Simulation summary

Sc3 Se1 Si2 [Pmmn], spin-orbit: if heavy / phonons alone in r²SCAN, at 300 K / phonon-limited resistivity at 300 K in r2SCAN, with any correction for spin-orbit coupling 34.53 μΩ cm / mean free path of electrons at 300 K in r2SCAN, with any correction for spin-orbit coupling 6.2 nm
Cl3 O1 Pr2 [C2/m] / r²SCAN+rVV10 (remark: 4f moments left out) / net magnetic moment 0.00 μB per atom
Ba2 Fe1 Mo2 O9 Sr1 [P4mm] / r²SCAN / largest atomic moment 3.69 μB / magnetisation 0.00 T / size of the spin polarisation at Fermi level 0.00 % / lead of parallel spins over the best other order -91.7 meV per magnetic atom
Ba2Mg4BiSb3 [P-3m1] / r²SCAN / density 4.76 g/cm³ / energy above competing phases 1 meV/atom / cohesive energy 3.01 eV/atom
Pd2TeSe [P-6m2] / r²SCAN / bulk modulus 112 GPa
TiTc2Si [Fm-3m], (311) surface / r²SCAN / surface energy 2.50 J/m²
calcite-type AlBO3 [R-3c] / the Bethe-Salpeter equation for an X-ray absorption spectrum (on r²SCAN's bands) / cross-section at the first peak of the O K edge by the Bethe-Salpeter equation 0.98 Mb
SrCrF5 [C2/c], temperature: 300 / Boltzmann equation in the hybrid HSE06 / mean width of the phonons, as a share of their frequency, in HSE06 at 300 K 6.0 % / share of the lattice thermal conductivity that is tunnelling between modes at 300 K by the Boltzmann equation in HSE06 15.08 %
Cu5InS4 [Pbca], temperature: 300 / Boltzmann equation in PET-MAD, on a structure that the potential relaxed and DFT didn't / mean width of the phonons, as a share of their frequency, at 300 K by the Boltzmann equation in a learned potential 15.38 %
C1 N4 V5 [P-6m2] / GGA-PBEsol / bulk modulus 350 GPa
CsCu3Se3 [P63/mcm], (10-13) surface / r²SCAN+rVV10 (remark: perhaps lowered by a distortion) / surface energy 0.19 J/m²
B12 Re5 Ru1 [P-62m] / r²SCAN / density 11.87 g/cm³ / energy above competing phases -3 meV/atom / cohesive energy 7.01 eV/atom / states at Fermi level 0.15 per eV per atom
Be3 Cd1 Se4 [Pmn2_1], carriers: holes / PBEsol, with HSE06's band energies / hole mobility from full matrix elements, along the best axis 200 cm²/(V s) / weighted hole mobility, the mobility times the density-of-states mass to the power 3/2 55 cm²/(V s) / momentum relaxation time of holes 38 fs / size of the Seebeck coefficient with 10¹⁸ holes per cm³, by that model 390 μV/K / acoustic phonons' share of the holes' resistance, to the nearest 5% 5 % / holes' density-of-states mass on HSE06's bands 0.61 mₑ
Ba4 Hf7 O24 Pt1 Ra4 [P-43m] / r²SCAN+rVV10 / formation energy -3.44 eV per atom
Ba1 Bi2 K1 O6 [Fm-3m] / r²SCAN / density 7.36 g/cm³ / energy above competing phases -3 meV/atom / cohesive energy 4.11 eV/atom / states at Fermi level 0.07 per eV per atom
Sn2TeSe [Pmc21], (012) surface / r²SCAN+rVV10 / surface energy 0.34 J/m²
Ca1 Fe2 Na3 O12 P3 [Cmcm] / r²SCAN+U / net magnetic moment 0.00 μB per atom
As2 Cd1 Mg2 [Ibca], (001) surface plane / r²SCAN / surface energy 1.01 J/m²
Hf1 Mg1 O3 [R3c] / r²SCAN / bulk modulus 172 GPa
Cu1 O8 Ta3 [P2_1/c] / r²SCAN / density 8.44 g/cm³ / energy above competing phases 18 meV/atom / cohesive energy 6.96 eV/atom
O3 Rh1 Sc1 [R3c], temperature: 300, grain: 2 / Boltzmann equation in r²SCAN / mean lattice thermal conductivity at 300 K by the Boltzmann equation in r2SCAN 25.14 W/(m K) / lattice thermal conductivity in its worst direction at 300 K by the Boltzmann equation in r2SCAN 22.92 W/(m K) / ratio of the best direction's lattice thermal conductivity to the worst's at 300 K by the Boltzmann equation in r2SCAN 1.29 / mean width of the phonons, as a share of their frequency, at 300 K by the Boltzmann equation in r2SCAN 0.86 % / share of the lattice thermal conductivity that is tunnelling between modes at 300 K by the Boltzmann equation in r2SCAN 1.05 % / mean lattice thermal conductivity in grains of 2 nm at 300 K by the Boltzmann equation in r2SCAN 2.16 W/(m K)
MgV2N3 [P63/mcm] / r²SCAN / density 5.33 g/cm³ / energy above competing phases 39 meV/atom / cohesive energy 5.46 eV/atom / states at Fermi level 0.18 per eV per atom
Al1 Ga2 N3 [P3m1], temperature: 300 / r²SCAN / lattice thermal conductivity along c at 300 K by the Boltzmann equation in r2SCAN 72.48 W/(m K) / rise in the lattice thermal conductivity in r2SCAN at 300 K with one isotope of each element 12.5 %
O11 Ta2 Tl2 W1 Zr1 [P-1] / G0W0 with the Bethe-Salpeter equation (from r²SCAN) / energy of the lowest direct exciton by G0W0 and the Bethe-Salpeter equation 2.97 eV / calculated binding energy of the exciton that the optical gap counts 0.27 eV
Be1 K1 Sb1 [P6_3/mmc], (11-23) surface plane / r²SCAN / surface energy 0.53 J/m²
orthorhombic MgGeN2 / HSE / calculated band gap 4.14 eV [experimental value: MgGeN2 (Pna21): band gap 4.28 eV (film, optical transmittance)]
Cu2 In3 Pt3 [Cmcm] / r²SCAN / root-mean-square Fermi velocity 8.44 10⁵ m/s / plasma frequency along a 6.00 eV / plasma frequency along b 6.12 eV / plasma frequency along c 4.71 eV
C1 Ge1 Mo1 Zr1 [P-6m2] / GGA-PBEsol / bulk modulus 192 GPa
Cu1 I4 Tl1 Zn1 [I222] / r²SCAN / formation energy -0.57 eV per atom
Ca1 H6 Na1 Ni2 [Fm-3m] / GGA-PBEsol / formation energy -0.41 eV per atom
Be1 Ge1 K2 S4 [C2] / r²SCAN / volume 25.2 Å³ per atom
Mo1 Nb2 Se1 [P4/nmm], (001) surface plane / r²SCAN / work function 3.92 eV